First-principles data

EAM (force field) run on PdCo₄Fe₅ [P4/mmm] (remark: doubtful: it relaxed to a cell whose proportions differ from the given one's by over 8%) finished: cell volume per atom = 11.7 Å3/atom
DFT (PBE) run on Cd3SeTe2 [Imm2], +1.5% biaxial strain in the (001) plane finished: cell volume per atom = 34.5 Å3/atom
DFT (PBEsol) run on KGdO2 [R-3m] finished: cell volume per atom = 16.3 Å3/atom
DFT (PBEsol) run on PtCoSi₂ [Pm] finished: cell volume per atom = 13.1 Å3/atom
DFT (LDA) run on WCrSi4 [Cmmm], +1.6% biaxial strain in the (001) plane finished: cell volume per atom = 12.8 Å3/atom
SevenNet-l3i5 (machine-learned potential) run on Ba2CoMoO6 [Fm-3m], -1% biaxial strain in the (001) plane finished: cell volume per atom = 13.8 Å3/atom [experiment: unstrained Ba2CoMoO6 (Fm-3m): volume = 13.22 Å³/atom (diffraction)]
DFT (PBE) run on HfZr₂Ba₃O₉ [P3̄m1] finished: cell volume per atom = 15.0 Å3/atom
DFT (LDA) run on CuO [Fm-3m] finished: cell volume per atom = 8.8 Å3/atom [experiment: CuO (C2/c): volume = 10.13 Å³/atom (diffraction)]
DFT (r2SCAN) run on LiCuIn2S4 [I-4] finished: cell volume per atom = 21.9 Å3/atom
SevenNet-l3i5 (machine-learned potential) run on WHfN₂ [P6̄] finished: cell volume per atom = 11.8 Å3/atom
GFN1-xTB (tight binding) run on ordered Ge₀.₇₅Si₀.₂₅ [P3̄m1] finished: cell volume per atom = 23.7 Å3/atom
DFT (PBE) run on lanthanum aluminum oxide (LaAlO₃) [P3m1] finished: cell volume per atom = 13.9 Å3/atom [experiment: LaAlO3 (Pm-3m): volume = 11.08 Å³/atom (diffraction)]
PBE+U run on Ti₆FeLi₅O₁₆ [Pm] finished: cell volume per atom = 10.7 Å3/atom
MACE-MPA-0 (machine-learned potential) run on Ti₂ZrPb₃S₉ [P3̄m1] finished: cell volume per atom = 23.5 Å3/atom
DFT (PBEsol) run on SnSiGe2 [R3m], -1% biaxial strain in the (10-10) plane finished: cell volume per atom = 24.5 Å3/atom
PET-OMAD-S (machine-learned potential) run on Ge₃STe₂ [I4/mmm] finished: cell volume per atom = 23.6 Å3/atom
DFT (r2SCAN) run on Ta₃HfSi₄ [Pmmm] finished: cell volume per atom = 16.0 Å3/atom
r2SCAN+D3(BJ)-ATM run on ordered Mg₀.₅Zn₀.₅O [C2/m], under 10 GPa finished: cell volume per atom = 9.0 Å3/atom
DFT (LDA) run on ordered Bi₂S₁.₅Te₁.₅ [P2/m] finished: cell volume per atom = 28.8 Å3/atom
PET-OMAD-S (machine-learned potential) run on beta-quartz silicon(IV) oxide finished: cell volume per atom = 13.9 Å3/atom [experiment: volume = 13.23 Å³/atom (diffraction)]
DFT (PBEsol) run on GaSc₂N₃ [P3̄m1], -0.8% [112̄0] uniaxial strain finished: cell volume per atom = 10.6 Å3/atom
MACE-MPA-0 (machine-learned potential) run on Hf2ZrGeO8 [Pmm2] finished: cell volume per atom = 11.2 Å3/atom
PBE+D3(BJ) run on BiVO2Se2 [P-6m2] finished: cell volume per atom = 16.5 Å3/atom
MACE-MPA-0 (machine-learned potential) run on Zr₂Ba₃O₇ [I4/mmm] finished: cell volume per atom = 16.7 Å3/atom
DFT (LDA) run on AlAg₃Co₂ [P2/m] finished: cell volume per atom = 13.6 Å3/atom
r2SCAN+D3(BJ) run on ordered SnS₁.₅Se₀.₅ [P3m1], under 2 GPa finished: cell volume per atom = 22.4 Å3/atom
DFT (r2SCAN) run on In₈IrLa₂ [P4/mmm] finished: cell volume per atom = 25.3 Å3/atom [experiment: volume = 24.79 Å³/atom (293 K, diffraction)]
PBE+D3(BJ) run on PbMgO₂ [P4mm] finished: cell volume per atom = 16.8 Å3/atom
r2SCAN+rVV10 run on alpha-SnO [P4/nmm] finished: cell volume per atom = 17.2 Å3/atom [experiment: volume = 18.13 Å³/atom (296 K, diffraction)]
DFT (PBEsol) run on Cu3Au-type SnPt₃, under 6 GPa finished: cell volume per atom = 15.8 Å3/atom [experiment: SnPt3 (Pm-3m) at ambient pressure: volume = 16.00 Å³/atom (diffraction)]
GFN1-xTB (tight binding) run on zirconium disulphide (ZrS₂) [P2₁/c], -1.6% (010) biaxial strain finished: cell volume per atom = 20.7 Å3/atom
rev-vdW-DF2 run on ordered Si₀.₂₅Ge₁.₇₅Mo [Pm], +0.5% (001) biaxial strain finished: cell volume per atom = 16.2 Å3/atom